| Formula | Symmetry | Functional | Result | experiment |
|---|---|---|---|---|
| TaCs₃O₈ | #121 | PBEsol | elastic tensor component C33 41.55 GPa; elastic tensor component C44 8.36 GPa; VRH Poisson's ratio 0.327; polycrystalline longitudinal sound velocity 2.956 km s⁻¹; isotropic aggregate VS 1.500 km s⁻¹; elastic Debye temperature θD 189.0 K | - |
| RhSc2AlS6 | R-3 | PBEsol | elastic tensor component C33 118.0 GPa; elastic tensor component C44 45.33 GPa; highest zone-center phonon frequency of the computed cell 358.7 cm⁻¹; mixing enthalpy with respect to R3̄ RhAl₃S₆ and R3̄ RhSc₃S₆ 33.83 meV/atom; VRH Poisson's ratio 0.278; polycrystalline longitudinal sound velocity 5.914 km s⁻¹ | - |
| NiPt₃Mo₂ | #187 | PBEsol | elastic tensor component C33 474.7 GPa; elastic tensor component C44 96.35 GPa; VRH Poisson's ratio 0.368; polycrystalline longitudinal sound velocity 4.857 km s⁻¹; isotropic aggregate VS 2.220 km s⁻¹; elastic Debye temperature θD 306.5 K | - |
| SrGeF6 | R-3 | HSE06 | elastic tensor component C33 26.17 GPa; elastic tensor component C44 12.69 GPa; VRH Poisson's ratio -0.072; polycrystalline longitudinal sound velocity 2.465 km s⁻¹; isotropic aggregate VS 1.801 km s⁻¹; elastic Debye temperature θD 220.4 K | - |
| ZnHgCd₂Te₄ | #115 | LDA | elastic tensor component C33 63.05 GPa; elastic tensor component C44 23.08 GPa; VRH Poisson's ratio 0.347; polycrystalline longitudinal sound velocity 3.303 km s⁻¹; isotropic aggregate VS 1.599 km s⁻¹; elastic Debye temperature θD 169.2 K | - |
| CuMgCa | #107 | HSE06 | elastic tensor component C33 54.66 GPa; elastic tensor component C44 23.30 GPa; VRH Poisson's ratio 0.242; polycrystalline longitudinal sound velocity 4.680 km s⁻¹; isotropic aggregate VS 2.731 km s⁻¹; elastic Debye temperature θD 316.5 K | - |
| HfHgF₆ | #148 | HSE06 | elastic tensor component C33 28.09 GPa; elastic tensor component C44 17.78 GPa; VRH Poisson's ratio 0.169; polycrystalline longitudinal sound velocity 2.307 km s⁻¹; isotropic aggregate VS 1.456 km s⁻¹; elastic Debye temperature θD 176.2 K | - |
| Ca₂OPo | #129 | GAM | elastic tensor component C33 66.98 GPa; elastic tensor component C44 17.55 GPa; VRH Poisson's ratio 0.271 | - |
| PbZnAg₂Te₄ | #82 | LDA | elastic tensor component C33 60.29 GPa; elastic tensor component C44 20.39 GPa; VRH Poisson's ratio 0.363; polycrystalline longitudinal sound velocity 3.224 km s⁻¹; isotropic aggregate VS 1.494 km s⁻¹; elastic Debye temperature θD 159.1 K | - |
| Pd₂CaSiAs | #107 | PBEsol | elastic tensor component C33 178.6 GPa; elastic tensor component C44 44.94 GPa; direction-averaged Drude plasma frequency 4.482 eV; ħω_p,ab 3.852 eV; ωp ∥ c 5.532 eV; directionally averaged resistivity–mean free path product 13.92 10⁻¹⁶ Ω m² | - |
| Al₄NP₂As | #115 | PBEsol | elastic tensor component C33 117.7 GPa; elastic tensor component C44 58.96 GPa; VRH Poisson's ratio 0.286; Vickers hardness (empirical model) 7.372 GPa; polycrystalline longitudinal sound velocity 7.342 km s⁻¹; isotropic aggregate VS 4.022 km s⁻¹ | - |
| TiWNbC3 | P3m1 | PBEsol | elastic tensor component C33 549.5 GPa; elastic tensor component C44 246.7 GPa; VRH Poisson's ratio 0.229; polycrystalline longitudinal sound velocity 7.953 km s⁻¹; isotropic aggregate VS 4.715 km s⁻¹; elastic Debye temperature θD 713.1 K | - |
| AgRb₂F₅ | #123 | PBEsol | elastic tensor component C33 48.82 GPa; elastic tensor component C44 5.41 GPa; VRH Poisson's ratio 0.338; polycrystalline longitudinal sound velocity 2.681 km s⁻¹; isotropic aggregate VS 1.327 km s⁻¹; elastic Debye temperature θD 164.4 K | - |
| ScCu3Ga2O6 | P-3m1 | PBEsol | elastic tensor component C33 459.2 GPa; elastic tensor component C44 26.37 GPa; VRH Poisson's ratio 0.345; polycrystalline longitudinal sound velocity 6.368 km s⁻¹; isotropic aggregate VS 3.095 km s⁻¹; elastic Debye temperature θD 459.3 K | - |
| Hf3Se5Te | P3m1 | rVV10 | elastic tensor component C33 43.18 GPa; elastic tensor component C44 11.16 GPa; VRH Poisson's ratio 0.237 | - |
| AlTi₄C₂S | #187 | HSE12s | elastic tensor component C33 345.8 GPa; elastic tensor component C44 149.3 GPa; VRH Poisson's ratio 0.172; polycrystalline longitudinal sound velocity 9.170 km s⁻¹; isotropic aggregate VS 5.773 km s⁻¹; elastic Debye temperature θD 806.5 K | - |
| InAl5P4Sb2 | P3m1 | PBEsol | elastic tensor component C33 134.3 GPa; elastic tensor component C44 26.05 GPa; VRH Poisson's ratio 0.302; Vickers hardness (empirical model) 4.661 GPa; polycrystalline longitudinal sound velocity 5.505 km s⁻¹; isotropic aggregate VS 2.929 km s⁻¹ | - |
| Li₅BrI₄ | #139 | PBEsol | elastic tensor component C33 40.99 GPa; elastic tensor component C44 15.39 GPa; VRH Poisson's ratio 0.230; polycrystalline longitudinal sound velocity 3.207 km s⁻¹; isotropic aggregate VS 1.898 km s⁻¹; elastic Debye temperature θD 215.0 K | - |
| Sn₂NiAuPd | #156 | PBEsol | elastic tensor component C33 204.0 GPa; elastic tensor component C44 20.69 GPa; VRH Poisson's ratio 0.411; polycrystalline longitudinal sound velocity 3.745 km s⁻¹; isotropic aggregate VS 1.454 km s⁻¹; elastic Debye temperature θD 187.1 K | - |
| SnAgNi₂ | #194 | PBEsol | elastic tensor component C33 234.4 GPa; elastic tensor component C44 34.37 GPa; VRH Poisson's ratio 0.359; polycrystalline longitudinal sound velocity 4.568 km s⁻¹; isotropic aggregate VS 2.142 km s⁻¹; elastic Debye temperature θD 292.0 K | - |
| Rh₃Ti₂Y | #123 | PBEsol | elastic tensor component C33 265.3 GPa; elastic tensor component C44 46.56 GPa; VRH Poisson's ratio 0.355; polycrystalline longitudinal sound velocity 5.215 km s⁻¹; isotropic aggregate VS 2.472 km s⁻¹; elastic Debye temperature θD 328.0 K | - |
| Cu₂ScInO₂Te₂ | #99 | PBEsol | elastic tensor component C33 83.58 GPa; elastic tensor component C44 6.84 GPa; VRH Poisson's ratio 0.364 | - |
| Cr₂Ti₃ | #166 | BEEF-vdW | elastic tensor component C33 253.2 GPa; elastic tensor component C44 64.16 GPa; VRH Poisson's ratio 0.315; polycrystalline longitudinal sound velocity 6.462 km s⁻¹; isotropic aggregate VS 3.361 km s⁻¹; elastic Debye temperature θD 457.4 K | - |
| Ga₅As₄Sb | #82 | PBEsol | elastic tensor component C33 102.9 GPa; elastic tensor component C44 51.06 GPa; VRH Poisson's ratio 0.244; Vickers hardness (empirical model) 6.076 GPa; polycrystalline longitudinal sound velocity 4.694 km s⁻¹; isotropic aggregate VS 2.733 km s⁻¹ | - |
| Hf₄N₂AsTe | #187 | PBEsol | elastic tensor component C33 311.6 GPa; elastic tensor component C44 119.9 GPa; VRH Poisson's ratio 0.266; polycrystalline longitudinal sound velocity 4.948 km s⁻¹; isotropic aggregate VS 2.796 km s⁻¹; elastic Debye temperature θD 369.5 K | - |
| ZnCu₂I₄ | #111 | LDA | elastic tensor component C33 44.62 GPa; elastic tensor component C44 22.88 GPa; VRH Poisson's ratio 0.297; polycrystalline longitudinal sound velocity 3.049 km s⁻¹; isotropic aggregate VS 1.638 km s⁻¹; elastic Debye temperature θD 178.3 K | - |
| ScLi₂O₆Cl | #148 | PBEsol | elastic tensor component C33 273.6 GPa; elastic tensor component C44 115.8 GPa; VRH Poisson's ratio 0.219; polycrystalline longitudinal sound velocity 8.792 km s⁻¹; isotropic aggregate VS 5.274 km s⁻¹; elastic Debye temperature θD 833.2 K | - |
| In₂Zn₂CaBa | #164 | HSE06 | elastic tensor component C33 61.61 GPa; elastic tensor component C44 22.50 GPa; VRH Poisson's ratio 0.201; polycrystalline longitudinal sound velocity 3.753 km s⁻¹; isotropic aggregate VS 2.295 km s⁻¹; elastic Debye temperature θD 249.1 K | - |
| Zn5S2Se2Te | R3m | PBEsol | elastic tensor component C33 123.4 GPa; elastic tensor component C44 24.43 GPa; VRH Poisson's ratio 0.305; polycrystalline longitudinal sound velocity 4.523 km s⁻¹; isotropic aggregate VS 2.397 km s⁻¹; elastic Debye temperature θD 284.2 K | - |
| AgBa₂O₂F | #166 | PBEsol | elastic tensor component C33 54.68 GPa; elastic tensor component C44 12.00 GPa; VRH Poisson's ratio 0.384; polycrystalline longitudinal sound velocity 3.525 km s⁻¹; isotropic aggregate VS 1.532 km s⁻¹; elastic Debye temperature θD 183.9 K | - |
| Te | P3121 | r2SCAN | elastic tensor component C33 60.12 GPa; elastic tensor component C44 23.82 GPa; VRH Poisson's ratio 0.218; polycrystalline longitudinal sound velocity 2.315 km s⁻¹; isotropic aggregate VS 1.390 km s⁻¹; elastic Debye temperature θD 138.3 K | C33 70.8 GPa (trigonal, single crystal, 298 K), C44 31.8 GPa (single crystal), Poisson's ratio 0.33 (hexagonal), longitudinal speed of sound 2610 m/s, or 2.61 km/s (hexagonal, 293 K), transverse speed of sound 1.41 km/s (polycrystal, 98% dense, ultrasonic pulse-echo), Debye temperature 152 K (compiled low-temperature limit) |
| Hg₃Pt₂Sr | #191 | PBEsol | elastic tensor component C33 188.8 GPa; elastic tensor component C44 36.73 GPa; VRH Poisson's ratio 0.369; polycrystalline longitudinal sound velocity 3.094 km s⁻¹; isotropic aggregate VS 1.411 km s⁻¹; elastic Debye temperature θD 169.0 K | - |